Simulation summary

In7Pb2 (P-31m)
functional: HSE12s
volume: 27.8 Å³ per atom

B33 NiTi (Cmcm), (001) in-plane biaxial strain of -1%
functional: TM
volume: 13.3 Å³ per atom
experimental value: unstrained NiTi (P21/m): volume 13.70 Å³/atom (diffraction)

Sr2CaInC (P4/mmm)
functional: DFT-r2SCAN
volume: 30.3 Å³ per atom

Ni3In2Se2 (R-3m), pressurized to 4 GPa
functional: SevenNet-0 (machine-learned potential)
volume: 16.7 Å³ per atom

Mg4SSeTe2 (R3m)
functional: DFT-PBEsol
volume: 28.6 Å³ per atom

YNi2Si2 (I4/mmm)
functional: DFT (LDA)
volume: 14.2 Å³ per atom
experimental value: volume 14.97 Å³/atom (diffraction)

NaAlPH (P63mc)
functional: DFT-HSE06
volume: 17.4 Å³ per atom

La4Ni3PtBi4 (P-43m)
functional: MACE-MPA-0 (machine-learned potential)
volume: 26.0 Å³ per atom

Ba2HgO2Br2 (C2/m), uniaxial [001] strain of -1.2%
functional: r2SCAN+D4
volume: 26.1 Å³ per atom

Mo2Ge (P4/nmm)
functional: r2SCAN+SOC
volume: 15.6 Å³ per atom

Sr2SnPbBr8 (C2/m)
functional: rVV10
volume: 35.6 Å³ per atom

L11 PtPd
functional: PET-MAD-S 1.6 (machine-learned potential)
volume: 15.1 Å³ per atom

HfCoGa5 (P4/mmm)
functional: DFT-PBEsol
volume: 15.5 Å³ per atom

Mg2Pb4S3Se3 (Cm)
functional: DFT-PBEsol
volume: 24.3 Å³ per atom

AgHg2InS4 (Cm)
functional: DFT (LDA)
volume: 24.0 Å³ per atom

La2Ag2ZnHgGa4 (C222)
functional: DFT-PBEsol
volume: 20.4 Å³ per atom

Sc2Ti2BiSb (I4mm)
functional: PET-OMat-S (machine-learned potential)
volume: 21.7 Å³ per atom

BaWS4 (I41/amd)
functional: PET-MAD-S 1.6 (machine-learned potential)
volume: 32.2 Å³ per atom

Pd4Pt4Ag (I4/mmm)
functional: HSE12s
volume: 15.2 Å³ per atom

Pb2GeSi (I212121)
functional: DFT-PBEsol
volume: 30.1 Å³ per atom

CsRb2Na3Sb2 (R-3m)
functional: MACE-MPA-0 (machine-learned potential)
volume: 44.9 Å³ per atom

CsKRbIrH6 (F-43m)
functional: r2SCAN+D3(BJ)-ATM
volume: 16.4 Å³ per atom

MoPt2-type VNi2
functional: DFT-HSE06
volume: 11.0 Å³ per atom
experimental value: volume 11.57 Å³/atom (diffraction)

GaAlP2 (R-3m), (0001) in-plane biaxial strain of +3%
functional: PET-OMAD-S (machine-learned potential)
volume: 21.5 Å³ per atom

zinc-blende BP (F-43m), -1% uniaxial strain along [110]
functional: optPBE-vdW
volume: 11.8 Å³ per atom
experimental value: unstrained BP (F-43m): volume 11.68 Å³/atom (diffraction)

Mg4ZnO5 (I4/m)
functional: DFT-PBEsol
volume: 9.4 Å³ per atom

InGa5As5Sb (P3m1)
functional: vdW-DF3-opt1
volume: 24.8 Å³ per atom

Hg3MgSeTe3 (Pmm2)
functional: r2SCAN+SOC
volume: 33.3 Å³ per atom

Ba2Ag (I4/mmm)
functional: DFT-r2SCAN
volume: 43.7 Å³ per atom

Zr2S4Br3Cl (P1)
functional: HSE06+D3(BJ)
volume: 24.5 Å³ per atom

In2GaAlSb3As (P1)
functional: DFT-PBEsol
volume: 29.9 Å³ per atom

CsNa2Sb (R3m)
functional: DFT-PBEsol
volume: 41.7 Å³ per atom